{"formula": "Cd2UO5", "sg": "C2/c", "xc": "r2SCAN", "cell volume per atom [A^3/atom]": 14.6}
{"formula": "Zr2MoPd", "sg": "Fm-3m", "xc": "r2SCAN+rVV10", "E_f [eV/atom]": -0.35}
{"formula": "MnPt7", "sg": "Fm-3m", "xc": "r2SCAN", "site magnetic moment (max.) [μB]": 4.20, "magnetization [T]": 0.00, "unsigned degree of spin polarisation at EF [%]": 0.00, "E(lowest non-FM order) − E(FM) [meV per magnetic atom]": -46}
{"formula": "BiIn2Se4I", "sg": "Pnma", "xc": "r2SCAN+rVV10", "magnetization M [μ_B/atom]": 0.00}
{"formula": "1T-NbTe2", "sg": "P-3m1", "lab value": "NbTe2 (C2/m): volume = 26.20 Å³/atom (diffraction)", "xc": "r2SCAN+D4", "cell volume per atom [A^3/atom]": 27.6}
{"formula": "Pd2Sb(0 1 0) surface", "sg": "Cmc2_1", "xc": "RPA, on RPBE's structures", "RPA adsorption energy of H [eV]": -0.36, "RPA adsorption energy of CO [eV]": -0.72, "RPA adsorption energy of H relative to that of CO [eV]": 0.37}
{"formula": "V8GaC4", "sg": "C2/m", "xc": "r2SCAN", "E_f [eV/atom]": -0.54}
{"formula": "ZrTa2N", "sg": "P4/nmm", "xc": "r2SCAN", "calculated bandgap [eV]": 0.00}
{"formula": "BaNi2(AsO4)2", "sg": "R-3", "lab value": "volume = 12.82 Å³/atom (diffraction)", "xc": "r2SCAN", "cell volume per atom [A^3/atom]": 12.9}
{"formula": "Y2Mn3RuGe4", "sg": "P-4m2", "xc": "r2SCAN", "ρ [g/cm^3]": 6.87, "energy above the lowest-energy combination of other phases [meV/atom]": -7, "cohesive energy [eV/atom]": 4.61, "DOS(EF) [per eV per atom]": 0.30}
{"formula": "klockmannite CuSe", "sg": "P63/mmc", "lab value": "formation enthalpy = -39.6 kJ/mol (at 298 K, by calorimetry)", "xc": "r2SCAN", "E_f [eV/atom]": -0.18}
{"formula": "Bi2OTe2", "sg": "P4/nmm", "xc": "r2SCAN+rVV10", "magnetization M [μ_B/atom]": 0.00}
{"formula": "ordered In0.25Ga0.75Se", "sg": "P6_3mc", "case": "neutral missing Se atom", "xc": "r2SCAN+rVV10", "net magnetic moment of the vacancy supercell relative to the pristine supercell [μB]": 0.00}
{"formula": "Ba3Sc4O9", "sg": "R-3", "xc": "r2SCAN", "bulk modulus K [GPa]": 132}
{"formula": "MgTe", "sg": "Fm-3m", "lab value": "MgTe (phase not stated): cohesive energy = 2.86 eV per atom (heats of formation); MgTe (wurtzite, P63mc): density = 3.85 g/cm³", "xc": "r2SCAN", "ρ [g/cm^3]": 4.79, "energy above the lowest-energy combination of other phases [meV/atom]": 75, "cohesive energy [eV/atom]": 2.97}
{"formula": "orthorhombic BeSiN2(0 1 0) surface", "xc": "DD-RSH-CAM, as a correction to r2SCAN", "EA (DD-RSH-CAM) [eV]": 0.62, "DD-RSH-CAM ionization potential of the most stable surface [eV]": 8.11}
{"formula": "CeCu4Al", "sg": "Cmmm", "xc": "r2SCAN", "ρ [g/cm^3]": 7.40, "energy above the lowest-energy combination of other phases [meV/atom]": -5, "cohesive energy [eV/atom]": 4.12, "DOS(EF) [per eV per atom]": 0.67}
{"formula": "Mg8V5O16", "sg": "C2/m", "xc": "r2SCAN+U", "E_f [eV/atom]": -2.75}
{"formula": "HfIrGa", "sg": "P-62m", "xc": "r2SCAN", "calculated bandgap [eV]": 0.00}
{"formula": "Bi3AsSe3", "sg": "R3m", "xc": "r2SCAN", "cell volume per atom [A^3/atom]": 29.7}
{"formula": "MgHfN2", "sg": "I4_1/amd", "xc": "HSE06 (on a learned potential's structures, which DFT didn't relax again where its forces were small, with any size correction from that potential's own relaxations, and in HSE06's lattice)", "HSE06 migration barrier of interstitial Cu along the lowest-energy path [eV]": 0.831}
{"formula": "Bi2O2Se", "sg": "I4/mmm", "xc": "r2SCAN+rVV10", "degree of elongation of the equilibrium particle shape": 1, "equilibrium morphology flatness": 1.075, "fraction of the Wulff shape covered by the predominant {hkl} family [%]": 31, "⟨γ⟩_Wulff [J m⁻²]": 0.68, "formation energy E_f of 5 nm NPs [eV/atom]": -1.020, "sphericity of the equilibrium crystal shape": 0.97}
{"formula": "Mn4Co5Ga(0 0 1) surface", "sg": "P4/mmm", "xc": "RPBE", "adsorption energy of atomic hydrogen at the GGA-RPBE level [eV]": -0.36, "energy of adsorption of OH (GGA-RPBE) [eV]": -0.05, "relative adsorption energy Ead(H) − Ead(OH) at the RPBE level [eV]": -0.31}
{"formula": "In8Si7O24(AsO4)", "sg": "Cm", "xc": "B3LYP", "calculated bandgap [eV]": 0.00}